We ran GGA-PBEsol on In2GaAl3N6 (space group P3m1) (remark: without LO-TO splitting) and found that its highest optical phonon frequency at Γ is 802 cm^-1.
We ran GGA-PBEsol on Nb3C2 (space group C2/m) (remark: without LO-TO splitting) and found that its highest optical phonon frequency at Γ is 706 cm^-1.
When La3AuS6 (space group P-1) (under biaxial strain of -1.2% in the (001) plane) is calculated with r2SCAN meta-GGA, the strain energy is 2.401 meV/atom and the avg. in-plane stress (+ = tension) is -1.242 GPa.
We ran r2SCAN+D3(BJ) on BaVPO6 (space group P312) (remark: without LO-TO splitting) and found that its highest optical phonon frequency at Γ is 791 cm^-1.
We ran GGA-PBEsol on Al4InP3Se3 (space group Pmm2) and found that its heat of formation is -0.61 eV/atom.
We ran GFN1-xTB (tight binding) on rhombohedral WS2 (under uniaxial strain of -0.8% in the [1-100] direction) (remark: doubtful: it relaxed to a cell whose proportions differ from the given one's by over 8%) and found that its mean atomic volume is 16.9 Å³/atom. In the lab, unstrained WS2 (R3m) shows a volume of 17.74 Å³/atom (diffraction).
When Si7C (space group Amm2) (under biaxial strain of -3% in the (010) plane) is calculated with r2SCAN meta-GGA (remark: doubtful), the ρ(300 K) is 44.8 μΩ·cm.
When KTlBa2Br6 (space group R3) (with the lattice vectors of KTlPb2Br6) is calculated with B3PW91, the calculated minimum direct band gap is 5.555 eV.
When Ti6Al3CN2 (space group Cm) is calculated with r2SCAN meta-GGA, the DOS within ~0.4 eV of EF is 0.442 states/eV per atom, the highest Gamma-point phonon wavenumber of the calculated cell is 684.4 cm^-1 and the mixing enthalpy with respect to R3m Ti2AlN and R3m Ti2AlC is -9.706 meV/atom.
When hafnon (HfSiO4) is calculated with HSE06 hybrid DFT, the calculated Eg is 7.24 eV. In the lab, HfSiO4 (amorphous) shows a band gap of 6.0 eV.
We ran PET-OMat-S (machine-learned potential) on La2IrRh (space group Fm-3m) and found that its mean atomic volume is 23.2 Å³/atom.
We ran r2SCAN meta-GGA on HfZrGe2O8 (space group Cm) (remark: without LO-TO splitting) and found that its highest optical phonon frequency at Γ is 797 cm^-1.
When Rb3K3Te2SSe3 (space group R3) is calculated with HSE06 hybrid DFT, the highest Gamma-point phonon wavenumber of the calculated cell is 363.4 cm^-1 and the mixing enthalpy with respect to P3m1 RbKTeSe and P3m1 RbKSSe is 5.222 meV/atom.
We ran WC on CsRbNa2S2 (space group P4mm) and found that its mean atomic volume is 28.5 Å³/atom.
When TaNiSi (space group F-43m) (under 10 GPa pressure) is calculated with r2SCAN meta-GGA, the mean atomic volume is 14.2 Å³/atom.
We ran SOGGA on Ni4Mg2In5Sn (space group P-42m) and found that its heat of formation is -0.14 eV/atom.
When TaTi5C3 (space group P31m) is calculated with GFN1-xTB (tight binding), the mean atomic volume is 11.8 Å³/atom.
When MgZn2O3 (space group I-4m2) (under 15 GPa pressure) is calculated with r2SCAN meta-GGA, the dilatation ΔV/V is -8.393 %.
When Ti2NiH2 (space group I4/mmm) is calculated with HSE06 hybrid DFT (remark: doubtful: it relaxed to a cell whose proportions differ from the given one's by over 8%), the DOS within ~0.2 eV of EF is 0.436 states/eV per atom.
When Mg2Zn3S4Te (space group R3m) (under biaxial strain of -0.75% in the (0001) plane) is calculated with HSE06 hybrid DFT, the mean atomic volume is 22.6 Å³/atom.
We ran HSE06 hybrid DFT on Nb3V2Ge (space group Cmmm) and found that its heat of formation is -0.22 eV/atom.
When half-Heusler MgPtSb (under biaxial strain of +1% in the (110) plane) is calculated with vdW-DF-cx, the mean atomic volume is 21.0 Å³/atom.
When BaAuAl2Ge (space group I4mm) is calculated with GGA-PBEsol, the DOS within ~0.2 eV of EF is 0.304 states/eV per atom, the polycrystalline shear modulus in the Voigt-Reuss-Hill approximation is 40.43 GPa, the Hill-averaged Young's modulus is 102.0 GPa, the single-crystal elastic constant C11 is 110.6 GPa, the single-crystal elastic constant C12 is 51.92 GPa and the single-crystal elastic constant C13 is 51.57 GPa.
When Al7As5Sb2 (space group R3m) (at 3 GPa) is calculated with r2SCAN meta-GGA (remark: without LO-TO splitting), the highest optical phonon frequency at Γ is 402 cm^-1.
We ran r2SCAN meta-GGA on Ge2Sn4Se5Te (space group P3m1) (under biaxial strain of -1.5% in the (11-20) plane) and found that its mean atomic volume is 26.7 Å³/atom.
We ran OFR2 on TaRh2Al (space group P4/mmm) and found that its mean atomic volume is 14.3 Å³/atom.
We ran WC on Ba2ScBiO6 (space group R-3) (remark: doubtful) and found that its directionally averaged hole effective mass (harmonic mean) is 1.352 mₑ.
We ran r2SCAN meta-GGA on K5H3F2 (space group C2/m) and found that its mean atomic volume is 20.7 Å³/atom.
We ran r2SCAN+D3(BJ) on W4S3Se5 (space group P3m1) (+1.2% biaxial strain in the (0001) plane) and found that its lowest optical phonon frequency at Γ (imaginary shown as negative) is 15.87 cm^-1.
We ran r2SCAN meta-GGA on Be2Zn3CdSe2Te4 (space group C2) (uniaxial ε_[100] = +2%, ε⊥ = 0) (remark: without LO-TO splitting) and found that its highest optical phonon frequency at Γ is 448 cm^-1.
When In4Al3NP6 (space group R3m) is calculated with GGA-PBEsol, the mean atomic volume is 21.7 Å³/atom.
When Fe2MnPd (space group Cmmm) is calculated with BLYP (remark: not the ground state), the DOS within ~0.2 eV of EF is 1.147 states/eV per atom, the mean carrier speed at the Fermi energy is 2.360 10⁵ m/s, the electron spin polarization in an energy window around EF is -62.26 % and the largest local spin magnetic moment μ_spin is 3.404 μB.